Computed values

- (11-20) wurtzite BN surface, 7.7 Å film: SCAN ionization energy 6.91 eV
- MnP-type PdGe, N(i)⁰, 32-atom cell, Ge-rich: PBEsol E_form 2.53 eV
- (111) K2PtCl6-type Rb2WCl6 surface, 22.7 Å film: PBE density of states within about 0.2 eV of the Fermi energy 1.203 states/eV per atom
- Cs2PtClF5 in I4mm: r²SCAN+SOC electron effective mass 1.85 m_e
- B3N2P in Cm: PBE lattice parameter a 10.47 angstrom, b lattice parameter 2.778 angstrom, unit-cell parameter c 6.694 angstrom
- VSi2, film, in (0001) orientation,, about 11 Å thick, with Nb for the outermost V: PBE (remark: doubtful) density of states within about 0.2 eV of the Fermi energy 0.714 states/eV per atom
- Pt in Fm-3m: EAM (force field) Voigt–Reuss–Hill shear modulus 62.13 GPa, Hill-averaged Young's modulus 173.6 GPa, C11 341.8 GPa, C12 250.0 GPa, C44 76.08 GPa, Hill-averaged Poisson ratio 0.397; vs measured: shear modulus = 60.8 GPa (293 K), Young's modulus = 171 GPa (298 K, commercially pure), C11 = 348.7 GPa (single crystal, 300 K, inelastic X-ray scattering), C12 = 251 GPa (fcc), C44 = 76.5 GPa (single crystal, 300 K), Poisson's ratio = 0.397 (fcc, 298 K, annealed)
- Zn2SSe in R3m, (11-20) surface, 5.8 Å film: HSE06@PBE computed bandgap 3.16 eV
- ordered PbHf0.5Ti0.5O3 in I4/m: PBEsol volumetric mass density 9.532 g/cm^3, average nearest-neighbour interatomic distance 2.110 angstrom, lattice parameter a 5.638 angstrom, unit-cell parameter c 8.076 angstrom, average bond length from Pb to its 12 closest atoms 2.837 angstrom
- TiSi, film, in (010) orientation,, about 8 Å thick, with Nb for the outermost Ti: PW91 density of states within about 0.2 eV of the Fermi energy 0.787 states/eV per atom
- (001) bct In surface, 11.2 Å film: r²SCAN+D3(BJ) (remark: doubtful) density of states within about 0.2 eV of the Fermi energy 0.478 states/eV per atom
- La2YAlO6 in P21: RPBE directional harmonic mean hole mass ⟨1/mh*⟩⁻¹ 1.855 m_e
- Pt3Cd in Pm-3m, (111) surface, 4.6 Å film: r2SCAN surface energy 1.43 J/m2
- (0001) Ti3AgS3 surface in P63/mmc, 11.2 Å film: LDA workfunction 4.36 eV
- ordered GaTe0.5Se0.5 in R3m, isolated sheet, 3 layers: r²SCAN+D3(BJ) (remark: doubtful) electron affinity (EA) 3.65 eV
- tetragonal BiOBr in P4/nmm, sheet, 1 layer: PBEsol+D3 ionization energy 7.13 eV; vs measured: BiOBr (P4/nmm): ionisation energy = 5.94 eV (as-prepared powder, UPS)
- Ga3AsPSb in P1: PBEsol volumetric mass density 5.140 g/cm^3, average nearest-neighbour interatomic distance 2.421 angstrom, average bond length from As to its 4 closest atoms 2.461 angstrom, average bond length from P to its 4 closest atoms 2.382 angstrom
- HfPt2S6 in P-31m, isolated sheet, 1 layer: HSE06@PBE ionization energy 6.78 eV
- Ti3NbC2 in Imm2, V(Nb)⁰, 24-atom cell, from the pure elements: revPBE (remark: doubtful: it includes the strain energy of another functional's geometry) E_form 4.24 eV
- ordered Ge0.375Si0.625 in R3m, Si(Ge)⁰ (site 3 of 3), 32-atom cell, Si-rich: PW91 (remark: doubtful: it includes the strain energy of another functional's geometry) E_form 0.00 eV
- hexagonal InGaO3 in P63/mmc, (10-10) surface, 11.5 Å film: HSE06@PBE electron affinity (EA) 4.67 eV
- Co3Al4 in Cm, (010) surface, 5.4 Å film: LDA density of states within about 0.2 eV of the Fermi energy 1.150 states/eV per atom
- Pt4Tl2Bi3I3 in Cm, isolated sheet, 1 layer: r²SCAN+D3(BJ) E_f -0.21 eV per atom
- (11-20) NiZnSn2 surface in P-3m1, 8.3 Å film: PBEsol surface energy 1.02 J/m2